DFT (PBE) gives a neutral germanium self-interstitial in Ge<sub>7</sub>Si (No. 25) (32-atom supercell) a greatest distance moved by any host atom of 0.154 Å.

r²SCAN+rVV10 predicts that W substituting for V in VFeBi (F-43m) (1 in 8) (remark: doubtful) has a total spin magnetic moment of the cell of 1 Bohr magnetons and a maximum site-projected spin moment of 2.353 Bohr magnetons.

DFT (PBEsol) gives the neutral oxygen interstitial in GaAs (gallium arsenide) (No. 156) (gallium-rich, 36 atoms/cell) a defect formation enthalpy ΔH<sub>f</sub> of -0.9 eV.

DFT (PBE) predicts that a neutral vacancy on the silicon sublattice (next to 3 Ge and 1 Si) in GeSi<sub>3</sub> (No. 166) (germanium-rich, 32 atoms/cell) has a defect formation enthalpy ΔH<sub>f</sub> of 2.4 eV.

PBE+D3 gives a freestanding sheet of BiSbTe<sub>3</sub> (No. 10) (2-layer) a computed energy band gap of 0.6 eV.

PBE+D3(BJ) predicts that a neutral tellurium antisite on the molybdenum site (site 4 of 4) in Mo<sub>4</sub>Se<sub>7</sub>Te (No. 156) (48-atom supercell) has an average outward breathing displacement of the defect's nearest neighbours of 0.194 Å and a greatest distance moved by any host atom of 0.394 Å.

DFT (PBE) predicts that Au<sub>2</sub>Ni<sub>3</sub>Pd<sub>2</sub>Pt (No. 42) has a V/N of 15 A^3/atom.

DFT-LDA predicts that phosphorus substituting for sulfur (site 1 of 3) in S<sub>3</sub>SeTaW (No. 156) (16.7% P-doped) has a density of states within about 0.4 eV of the Fermi energy of 0.246 states/eV per atom.

DFT (PBE) gives InGaPSb (Pmm2) (remark: doubtful: it includes the strain energy of another functional's geometry) a ΔH<sub>mix</sub> relative to In<sub>2</sub>PSb (P-4m2) and Ga<sub>2</sub>PSb (P-4m2) of 15.00 meV atom⁻¹.

HSE06@PBE gives a neutral aluminum antisite on the gallium site (site 3 of 3) in Al<sub>2</sub>Ga<sub>3</sub>N<sub>5</sub> (No. 8) (30-atom supercell) a computed widest band gap in the vicinity of the Fermi level of 4.012 eV and a computed HOMO-LUMO gap of 4.012 eV. Measurements on Al0.4Ga0.6N (alloy, wurtzite, P63mc) find a band gap of 4.22 eV (film, 295 K, optical transmission).

DFT (PBE) gives a NiPd(11-20) slab (No. 166) (d<sub>slab</sub> = 8.1 Å) an avg. NN distance r<sub>NN</sub> of 2.524 Å, a slab thickness between the outermost nuclei of 6.845 Å and a shortest interatomic distance d<sub>min</sub> of 2.429 Å.

DFT (PBEsol) predicts that MoN<sub>2</sub>Nb (No. 156) has a density of states within about 0.4 eV of the Fermi energy of 0.334 states/eV per atom.

optB86b-vdW gives bismuth substituting for tin (site 1 of 2) in GeK<sub>2</sub>Sb<sub>2</sub>Sn (No. 156) (1 out of 8) (remark: doubtful: it includes the strain energy of another functional's geometry) a substitution energy E<sub>sub</sub> of 0.6 eV.

HSE06 hybrid DFT predicts that lead substituting for aluminum in AlB<sub>4</sub>GaN<sub>6</sub> (No. 8) (1 out of 6) has a computed widest band gap in the vicinity of the Fermi level of 2.201 eV, a computed HOMO-LUMO gap of 1.210 eV, a total spin magnetic moment of the cell of 1 Bohr magnetons and a maximum site-projected spin moment of 0.215 Bohr magnetons.

LDA+SOC gives CdZnSe2 (Pmc21) a computed energy band gap of 0.5 eV. As measured, CdZnSe2 (alloy, F-43m) has a band gap of 2.1 eV (experimental value quoted from Adachi's 2009 compilation).

MACE-MPA-0 (machine-learned potential) gives a neutral vacancy on the carbon sublattice in 2H-silicon carbide (No. 186) (silicon-rich, 48 atoms/cell) a defect formation enthalpy ΔH<sub>f</sub> of 2.8 eV.

DFT (PBE) gives HfSi<sub>4</sub>Ta (No. 11) a density of states within about 0.4 eV of the Fermi energy of 0.397 states/eV per atom.

vdW-DF2 predicts that a Cd<sub>2</sub>HgO<sub>4</sub>Zn(11-20) slab (No. 156) (d<sub>slab</sub> = 6.9 Å) (remark: doubtful: it includes the strain energy of another functional's geometry) has a surface energy of 0.8 J m⁻².

HSE06+D3(BJ)-ATM gives a neutral N vacancy (site 1 of 2) in ZrTiN2O (Cc) (30-atom cell) a computed widest band gap in the vicinity of the Fermi level of 1.349 eV, a computed HOMO-LUMO gap of 0.635 eV, a total spin magnetic moment of the cell of 1 Bohr magnetons and a maximum site-projected spin moment of 0.470 Bohr magnetons.

DFT-LDA gives a CrP<sub>2</sub>V(010) slab (No. 44) (d<sub>slab</sub> = 4.7 Å) (remark: doubtful) a vacuum work function of 4.9 eV.

MACE-MPA-0 (machine-learned potential) predicts that a neutral vacancy on the magnesium sublattice (site 2 of 2) in Hf<sub>3</sub>Mg<sub>3</sub>Tl<sub>2</sub> (No. 38) (32-atom cell, μ<sub>i</sub> = μ<sub>i</sub>(pure element)) has a defect formation enthalpy ΔH<sub>f</sub> of 1.0 eV.

PET-OMat-S (machine-learned potential) predicts that CoRuSi<sub>2</sub> (No. 4) has a Voigt–Reuss–Hill shear modulus of 94.81 GPa and a polycrystalline Young's modulus (Hill) of 246.3 GPa.

PBEsol+D3(BJ) gives Au<sub>7</sub>Rb<sub>4</sub>Sn<sub>2</sub> (No. 166) (remark: doubtful: it includes the strain energy of another functional's geometry) a formation energy from the elements of -0.2 eV atom⁻¹.

SevenNet-0 (machine-learned potential) predicts that a delafossite CoO<sub>2</sub>Pt(11-20) slab (d<sub>slab</sub> = 8.4 Å) has a surface energy of 0.6 J m⁻².